First-principles data

Th2Ni2In (P4/mbm, no. 127) | r²SCAN | formation energy per atom -0.53 eV per atom
HfO2: monoclinic HfO2 with 1 Ag, 2 N and 1 H added, and 3 O removed, structure e7799b | Our DFT code (PBEsol) | energy referenced to the starting point -0.17 eV
Th4CuAl7 (P-6m2, no. 187) | r²SCAN | formation energy per atom -0.46 eV per atom
Ge with 40% Si, doped with 10^17.2 cm⁻³ B, grown at 900 °C | VASP (PBEsol with hybrid band edges) (remark: an upper limit) | log₁₀ of the concentration of compensating charges in cm⁻³ 12
La2CeO5 (R-3m) | r²SCAN | formation energy per atom -3.69 eV per atom
Y2Te3 (Fddd) | r²SCAN+rVV10 | mass per unit volume 5.38 g/cm3 | E_compound − E_competing phases -86 meV atom⁻¹ | cohesive energy (E_coh) 4.92 eV per atom
NaOH (Pnma, no. 62) | r²SCAN | theoretical E_gap 4.21 eV
half-Heusler ErNiSb | r²SCAN | average volume per atom 20.5 Å^3/atom [observed: volume 20.55 Å³/atom (diffraction)]
CrNiSi2 (P21) | r²SCAN | average volume per atom 11.4 Å^3/atom
ThPd2Ge2 (I4/mmm), (103) surface | PET-MAD | H2 dissociation TS energy from a machine-learning potential on structures it optimized 0.29 eV | adsorption energy of intact H2 from a machine-learned potential, with geometries optimized by the same potential -0.05 eV | machine-learned force field (MLFF) energy of side-by-side H2 dissociation products at MLFF-optimized geometries 0.21 eV
Ba2Sb(10-10) slab (P63/mmc, no. 194) | r²SCAN+rVV10 | γ_surf 0.50 J/m^2
HfGeTe (P4/nmm) | r²SCAN+rVV10 | mass per unit volume 9.17 g/cm3 | E_compound − E_competing phases -33 meV atom⁻¹ | cohesive energy (E_coh) 5.20 eV per atom | Fermi-level density of states 0.19 per eV per atom [observed: density 9.88 g/cm³ (tetragonal, X-ray density)]
SmNi4Si (Cmmm, no. 65) | r²SCAN | average volume per atom 13.6 Å^3/atom
germanium containing 10^20.63 gallium atoms per cm³ and grown at 900 °C | Our DFT code (r²SCAN) (remark: in holes, at the solubility limit) | common logarithm of the doping limit per cubic centimetre 20.94
alpha-Mg2P2O7 (P21/c, no. 14) | r²SCAN | magnetization M 0.00 Bohr magnetons per atom
ThAsS (P4/nmm, no. 129) | r²SCAN+rVV10 | mass per unit volume 8.41 g/cm3 | E_compound − E_competing phases 19 meV atom⁻¹ | cohesive energy (E_coh) 5.95 eV per atom | Fermi-level density of states 0.33 per eV per atom
α-K2TaF7 | r²SCAN | hole polaron level depth (ε_pol − E_VBM) 4.52 eV | energy gain upon hole self-trapping 2.00 eV
Th2Ge (I4/mcm), (101) surface | GGA-PBE | workfunction 3.04 eV
Be2PoTe (P3m1, no. 156), gap: HSE06, wavelength: 589, thickness: 500 | an independent-particle absorption spectrum (r²SCAN+rVV10, shifted to HSE06's gap) | theoretical energy of the absorption threshold above the fundamental gap 0.52 eV | spread of the absorption onset energy E_onset between polarisations 0.45 eV | α at λ = 589 nm 0.00 per μm | photovoltaic efficiency limit for an absorber thickness of 500 nm 4.3 % | index of refraction at 589 nm 2.92 | refractive-index anisotropy at 589 nm 0.040
BiCuTe2 (P3m1, no. 156) | HSE | theoretical min. direct gap 1.04 eV
Ra2PdAu(210) slab (Fm-3m, no. 225) | r²SCAN | γ_surf 0.46 J/m^2
NdNi2Si2(103) slab (I4/mmm, no. 139) | RPBE | adsorption energy of atomic hydrogen at the GGA-RPBE level -0.32 eV | adsorption energy of atomic nitrogen at the GGA-RPBE level -0.57 eV | DFT-RPBE ΔΔE_ads(H − N) 0.25 eV
colquiriite LiCaAlF6 | r²SCAN | theoretical E_gap 8.81 eV [observed: band gap 12.65 eV (single crystal, synchrotron VUV reflection and luminescence excitation spectra)]
Sr3GaP3 (Cmce, no. 64) | r²SCAN | average volume per atom 26.8 Å^3/atom [observed: volume 26.57 Å³/atom (200 K, diffraction)]
Ba2CuO3 (Immm, no. 71) | r²SCAN | magnetization M 0.00 Bohr magnetons per atom
ZrHg (P4/mmm) | r²SCAN+rVV10 | average volume per atom 21.0 Å^3/atom [observed: volume 20.65 Å³/atom (diffraction)]
CsCd4P3 (P4/mmm, no. 123) | r²SCAN+rVV10 | magnetization M 0.00 Bohr magnetons per atom
CuBeBr3 (P2221, no. 17) | r²SCAN+rVV10 | average volume per atom 24.0 Å^3/atom
KSr5TaO8 (I4mm, no. 107) | r²SCAN | formation energy per atom -2.93 eV per atom
antiperovskite Sc3InN (Pm-3m), (110) surface | r²SCAN | γ_surf 1.86 J/m^2
ThRu (Cmcm) | r²SCAN+rVV10 | formation energy per atom -0.52 eV per atom [observed: formation enthalpy -121.8 kJ/mol (orthorhombic, 298 K)]
Pa3Bi(112) slab (I4/mmm, no. 139) | r²SCAN+rVV10 | γ_surf 1.39 J/m^2